{"formula": "Pt2STe", "sg": "R3m", "xc": "PBE+D3(BJ)", "E_f [eV atom⁻¹]": -0.28}
{"formula": "lead tin oxide (PbSnO3)", "sg": "No. 63", "case": "neutral Sn vacancy defect, supercell of 30 atoms", "xc": "r²SCAN+D3(BJ)", "average outward displacement of the defect's nearest neighbors [angstrom]": 0.286, "maximum change in position of a host atom [angstrom]": 1.266}
{"formula": "hafnium titanium vanadium silicide (Hf2TiVSi8)", "sg": "No. 8", "xc": "DFT-PBEsol", "E_f [eV atom⁻¹]": -0.56}
{"formula": "Cs2Cd2I5Br", "sg": "I4/mmm", "xc": "MACE-MPA-0 (machine-learned potential)", "incompressibility [GPa]": 20}
{"formula": "Pb3 S2 Se3 Sn2 (11-20) surface", "sg": "No. 166", "case": "film 8.6 angstroms in thickness", "xc": "DFT-PBE", "specific surface energy [J/m²]": 0.19}
{"formula": "HfTa2NbN4", "sg": "P-6m2", "case": "W substituting for Hf, 1 in 4", "xc": "AM05", "DOS near EF (about ±0.4 eV) [states/eV per atom]": 0.244}
{"formula": "intermetallic Au4Pd2InBi", "sg": "No. 123", "xc": "DFT-PBE", "DOS near EF (about ±0.4 eV) [states/eV per atom]": 0.401}
{"formula": "C15b MgCu4Sn", "case": "neutral Mg vacancy defect, supercell of 24 atoms", "xc": "DFT-PBEsol", "DOS near EF (about ±0.4 eV) [states/eV per atom]": 0.332}
{"formula": "Sn2WCrS8", "sg": "Pmm2", "case": "sheet, 2 layers", "xc": "optB88-vdW", "remark": "doubtful", "E_vac − EF [eV]": 3.90}
{"formula": "C", "sg": "No. 166", "case": "free-standing 2D crystal, 2-layer slab", "xc": "DFT (LDA)", "cleavage energy Ecl [J/m²]": 0.15}
{"formula": "α-cristobalite GeO2 (001) surface", "sg": "No. 92", "case": "film 7.2 angstroms in thickness", "xc": "PBE0@PBE", "E_vac − E_VBM [eV]": 9.88}
{"formula": "vanadium tungsten germanide (V2WGe6)", "sg": "No. 21", "xc": "PET-OMAD-S (machine-learned potential)", "atomic volume [Å³/atom]": 14.4}
{"formula": "Ge4 S3 Se5 (100) surface", "sg": "No. 5", "case": "film 15.3 angstroms in thickness", "xc": "DFT (LDA)", "E_vac − E_CBM [eV]": 4.53}
{"formula": "silver indium aluminum selenide (Ag2InAlSe4)", "sg": "No. 82", "case": "Ga at the Al position, sublattice concentration 1/4", "xc": "DFT-PBEsol", "computed widest gap in the density of states around EF [eV]": 0.342, "computed occupied-unoccupied gap [eV]": 0.342}
{"formula": "rutile RhO2 (001) surface", "case": "film 7.7 angstroms in thickness", "xc": "DFT-r2SCAN", "DOS near EF (about ±0.2 eV) [states/eV per atom]": 0.816}
{"formula": "BP", "sg": "I-4m2", "case": "under +1.6% of biaxial strain in the (001) plane", "xc": "HSE03", "computed widest gap in the density of states around EF [eV]": 1.475, "computed occupied-unoccupied gap [eV]": 1.475, "measured": "unstrained BP (adamantine, F-43m): band gap = 2.0 eV (300 K)"}
{"formula": "SrCa2F6", "sg": "Immm", "case": "(110) surface, 6.5 Å film", "xc": "PET-MAD-S 1.6+D3(BJ) (machine-learned potential)", "specific surface energy [J/m²]": 0.55}
{"formula": "Mg2 S1 Se1 (11-20) surface", "sg": "No. 166", "case": "film 7.5 angstroms in thickness", "xc": "DFT-PBEsol", "E_vac − E_CBM [eV]": 3.66}
{"formula": "Ge2 N2 O1 (010) surface", "sg": "No. 36", "case": "film 5.8 angstroms in thickness", "xc": "WC", "remark": "doubtful: it includes the strain energy of another functional's geometry", "specific surface energy [J/m²]": 1.53}
{"formula": "Ge1 O4 Si1 (100) surface", "sg": "No. 113", "case": "film 8.6 angstroms in thickness", "xc": "HSE06@PBE", "E_vac − E_CBM [eV]": 4.94}
{"formula": "Bi1 I1 Te1", "case": "Si at the Bi position in a sheet, doped with 25% silicon, biaxially strained in-plane by +0.75%", "xc": "DFT-PBE", "remark": "doubtful", "E_vac − E_VBM [eV]": 5.15}
{"formula": "C1 N1 Nb1 V1 (11-20) surface", "sg": "No. 156", "case": "film 5.8 angstroms in thickness", "xc": "DFT-PBEsol", "E_vac − EF [eV]": 3.98}
{"formula": "Ge1 Ni1 Pt1 Si1", "case": "(010)-oriented film, thickness ~12 Å, Ru replacing the outermost Pt atoms", "xc": "DFT-PBE", "E_vac − EF [eV]": 4.41}
{"formula": "lanthanum aluminum iodide (La2Al2I)", "sg": "No. 194", "xc": "DFT-PBEsol", "E_f [eV atom⁻¹]": -0.87}
{"formula": "hafnium tantalum niobium oxide (HfTa2NbO8)", "sg": "No. 44", "case": "(010) surface plane, film 10.5 angstroms in thickness", "xc": "DFT-PBE", "E_vac − EF [eV]": 3.32}
{"formula": "intermetallic BaAg5", "sg": "No. 191", "xc": "DFT-PBEsol", "a [angstrom]": 5.731, "lattice parameter c [angstrom]": 4.580, "measured": "a = 5.803, c = 4.612 Å (diffraction)"}
{"formula": "Ba1 O6 Sn1 Sr1 Zr1", "sg": "No. 216", "xc": "DFT-PBE", "atomic volume [Å³/atom]": 14.5}
{"formula": "zinc-blende CdS (110) surface", "sg": "No. 216", "case": "film 10.3 angstroms in thickness", "xc": "DFT-HSE06", "E_vac − E_VBM [eV]": 6.58, "measured": "CdS (phase not stated): ionisation energy = 6.7 eV (single crystal, (110) face, 1x1 surface)"}
{"formula": "Re1 S1 Te1", "sg": "No. 160", "case": "free-standing 2D crystal, 1 layer thick", "xc": "r²SCAN+rVV10+SOC", "DOS near EF (about ±0.2 eV) [states/eV per atom]": 0.817}
{"formula": "In2 S1 Se1", "sg": "No. 164", "case": "neutral S vacancy defect, relative to the pure elements, supercell of 32 atoms", "xc": "PBE+D3", "remark": "doubtful: it includes the strain energy of another functional's geometry", "E_form [eV]": 2.46}
{"formula": "Ti2SiGe", "sg": "Pmmm", "case": "neutral Si vacancy, 32-atom cell, from the pure elements", "xc": "PET-OMat-S (machine-learned potential)", "E_form [eV]": 1.79}
{"formula": "YSn3", "sg": "Pm-3m", "xc": "DFT-r2SCAN", "remark": "doubtful", "DOS near EF (about ±0.2 eV) [states/eV per atom]": 0.443}